Computed values

- In₂GaAlP₄(010) slab (#8), film thickness 8.0 Å: DFT-r2SCAN average distance from each atom to its closest neighbor 2.389 Å, z_max − z_min of the slab's atomic positions 6.620 Å, shortest interatomic distance 2.318 Å
- wurtzite aluminum nitride(112̄0) slab (#186), film thickness 4.7 Å: PET-OMAD-S (machine-learned potential) surface formation energy 2.43 J/m^2
- ScVMnCo(110) slab (#99), film thickness 4.1 Å: DFT-PBE (remark: doubtful) E_vac − E_F 3.56 eV
- HfTiO4 (P2/c): MACE-MPA-0+D3(BJ) (machine-learned potential) enthalpy of formation -3.48 eV per atom; vs experiment: HfTiO4 (orthorhombic alpha-PbO2 type, disordered, Pbcn): formation enthalpy -2034 kJ/mol, or -3.513 eV/atom (powder, 298 K, oxide-melt solution calorimetry with tabulated oxide enthalpies)
- CaMg₄O₅ (#166), V_Ca[0] defect, 40 atoms per supercell: DFT (LDA) (remark: doubtful: the moment doesn't fit the electron count, so bands are partly filled on this k-mesh) net spin magnetization integrated over the cell 1.854 μB, largest local spin magnetic moment μ_spin 0.202 μB
- Ni2B (I4/mcm), (100) surface, 9.8 Å film: DFT-PBEsol surface formation energy 3.13 J/m^2
- LiBO2 (P21/c), (010) surface, 4.4 Å film: DFT-PBEsol (remark: doubtful: the cell's symmetry or starting geometry may have kept it from a lower structure) valence band maximum below the vacuum level 7.47 eV
- ullmannite-type PdSbS (P213), (001) surface, 9.4 Å film: DFT-PBE mean density of states in a window of roughly ±0.2 eV centred on E_F 0.441 states/eV per atom
- SnGe₃Se₄ (#11), 2D form, 1-layer slab: rev-vdW-DF2 average distance from each atom to its closest neighbor 2.581 Å, geometric thickness (center to center of the outermost atoms) 2.785 Å, unit-cell edge length a 4.022 Å, cell parameter along the b axis 8.602 Å
- ZnSe, (110) film, about 12 Å thick, with Te for the outermost Se: DFT-PBE average distance from each atom to its closest neighbor 2.467 Å, geometric thickness (center to center of the outermost atoms) 11.00 Å, minimum distance d_min from a substitution site to any atom in the rest of the slab 2.558 Å
- ScCuS₂ (#156), V_Cu[0] defect, 36 atoms per supercell: DFT-PBE mean radial shift ⟨Δr⟩ of the defect's first neighbours (negative if inward) 0.016 Å, maximum host-atom displacement 0.053 Å
- H4NF (P63mc), neutral F vacancy, 36-atom cell, from the pure elements: DFT-PBE defect formation enthalpy ΔH_f 5.97 eV
- diniobium carbide (Nb₂C) (#164), (112̄0) facet, film thickness 6.3 Å: DFT (LDA) (remark: doubtful: it includes the strain energy of another functional's geometry) surface formation energy 3.58 J/m^2
- CoAlO₃(112̄0) slab (#148), film thickness 4.8 Å: DFT-PBEsol average distance from each atom to its closest neighbor 1.815 Å, z_max − z_min of the slab's atomic positions 4.274 Å, shortest interatomic distance 1.770 Å
- hcp Zn (P63/mmc), (0001) surface, 11.6 Å film: DFT-PBEsol mean density of states in a window of roughly ±0.2 eV centred on E_F 0.189 states/eV per atom
- Sn₃PbS₂Se₂, 2D form: PET-OMat-S (machine-learned potential) E_mix (reference: Sn₂SSe and Pb₂SSe sheets of the same type) 5.260 meV/atom
- InAlAs2 (P1), Mg substituting for In (site 2 of 3), 1 in 6: DFT-r2SCAN unit-cell edge length a 4.080 Å, cell parameter along the b axis 6.836 Å, cell parameter along the c axis 11.08 Å, avg. dopant–NN distance (4 neighbors) 2.565 Å, change in average atomic volume -0.659 %
- Zn4S3Se (P3m1): DFT-PBEsol calculated maximum bandgap in the neighbourhood of the Fermi energy 1.369 eV, calculated ε(lowest unoccupied) − ε(highest occupied) 1.369 eV
- Heusler NbRu₂Al: DFT-PBE volume per atom 14.8 Å^3/atom; vs experiment: volume 14.43 Å³/atom (diffraction)
- Pb₃Sn₂Se₃S₂ (#8): DFT (LDA) (remark: doubtful: it includes the strain energy of another functional's geometry) mixing energy relative to Pb₃Sn₂S₅ and Pb₃Sn₂Se₅ in the C2/m structure 10.03 meV/atom
- GeSi₂(010) slab (#74), H-passivated thin film, t = 5.8 Å: HSE06@PBE calculated electronic band gap 2.01 eV
- kotulskite (palladium monotelluride) (#194), Au_Pd defect, 1-in-16 replacement: DFT (LDA) (remark: doubtful: it includes the strain energy of another functional's geometry) ΔE_sub 0.83 eV
- Th₄AsP₃ (#229): DFT-r2SCAN unit-cell edge length a 7.162 Å
- full-Heusler FeCo₂Ge(110) slab, film thickness 6.0 Å: DFT-PBEsol E_vac − E_F 4.83 eV